First-principles data

Crystal  Space group  Case  Functional  Remark  Result  expt.
AlN  -  2D sheet  LDA  -  electron affinity 2.6 eV  -
tetragonal CdBeSi2P4  I-4  under 4 GPa  PBE  without LO-TO splitting  top zone-centre optical mode 544 cm^-1  -
rhombohedral LuLiCs2Cl6  R-3m  +1.2% [11-20] uniaxial strain  CHGNet 0.3.0+D3(BJ) (machine-learned potential)  -  mean atomic volume 28 Å³/atom  -
trigonal TaScSe2Te2  P3m1  at the lattice parameters of ScTaS2Te2  PBE+D3(BJ)  -  DOS within ~0.2 eV of EF 0.653 states/eV per atom  -
tetragonal Co9NbTa2  P4/mmm  -  PBE  -  mean atomic volume 12 Å³/atom  -
tetragonal FeRuSr2O6  P4/mmm  +1.5% [110] uniaxial strain  HSEsol  -  net magnetization 0.8 μB per atom  -
CuPt-ordered GaInSb2  -  -  PBE+D3(BJ)  -  mean atomic volume 32 Å³/atom  -
hexagonal MnBi4O8  P63mc  -  PBE+U  -  length of lattice vector a 6.891 angstrom; c-axis length 10.73 angstrom  -
hexagonal Pb2InAg  P-6m2  -  MACE-MPA-0 (machine-learned potential)  -  lowest zone-center optical phonon frequency (negative if imaginary) 28.75 cm^-1  -
monoclinic MgSiO3  C2/m  +1.5% [010] uniaxial strain  PBE  -  length of lattice vector a 12.72 angstrom; b 2.963 angstrom; c-axis length 5.631 angstrom; volumetric mass density 3.192 g/cm^3; mean nearest-neighbour (NN) spacing 1.715 angstrom; shortest O nearest-neighbour distance 1.604 angstrom  unstrained MgSiO3 (enstatite, Pbca): density = 3190 kg/m³
rhombohedral ZnMgO2  R-3m  +1% [0001] uniaxial strain  rigid-ion Morse (force field)  -  mean atomic volume 9 Å³/atom  -
monoclinic Cu8Cs3Se6  C2/m  (001)-plane biaxial strain: -0.5%  PET-OMat-S (machine-learned potential)  -  energy relative to the unstrained structure 0.292 meV/atom; direction-averaged in-plane stress σip (positive for tension) -0.404 GPa  -
half-Heusler SnNiHf  F-43m  -  LDA  -  mean atomic volume 18 Å³/atom  volume = 18.76 Å³/atom (diffraction)
trigonal Cd2CaSb2  P-3m1  -  PBE  -  mean atomic volume 30 Å³/atom  volume = 28.44 Å³/atom (diffraction)
AlB2-type MgB2  P6/mmm  -  MS2  without LO-TO splitting  top zone-centre optical mode 727 cm^-1  -
tetragonal Ti2HfSr3O9  P4/mmm  -  CHGNet 0.3.0 (machine-learned potential)  -  mean atomic volume 13 Å³/atom  -
orthorhombic TiO2  Pnma  -  PBEsol  -  bulk modulus B0 72 GPa  TiO2 (rutile, P42/mnm): bulk modulus = 222 GPa (K' fixed at 4, high-pressure X-ray diffraction)
rhombohedral Al2Rb2SO3  R-3m  -  PBE0@PBE  -  calculated VBM–CBM gap 5.0 eV  -
Pb5STe4  I4/mmm  -1.5% uniaxial strain along [100]  revPBE  -  calculated VBM–CBM gap 0.4 eV  -
monoclinic NbNi4Ge3  Pm  -  PET-OMat-S (machine-learned potential)  -  mean atomic volume 14 Å³/atom  -
Co  Fm-3m  -1% uniaxial strain along [110]  optB88-vdW  -  DOS within ~0.2 eV of EF 1.141 states/eV per atom; mean Fermi speed 3.717 10⁵ m/s; spin polarization P close to the Fermi level -72.74 %; maximum local spin moment 1.591 μ_B  Co (cubic close-packed (fcc), nanocrystalline, Fm-3m): ordered moment = 1.8 μB (film, 21.6 nm, for Co, 300 K, SQUID magnetometry)
Fe2CoNi  P4/mmm  -  EAM (force field)  -  mean atomic volume 11 Å³/atom  -
HfSSe  -  sheet, on the lattice of MoSSe  PBEsol  without LO-TO splitting  top zone-centre optical mode 368 cm^-1  -
tetragonal AlInN2  I-42d  -  HSE06@PBE  -  calculated VBM–CBM gap 2.5 eV  Al0.5In0.5N (alloy, wurtzite, P63mc): optical gap = 2.56 eV (film, sputtered on sapphire, degenerate n-type 10^20-10^21 cm-3, Burstein-Moss shifted)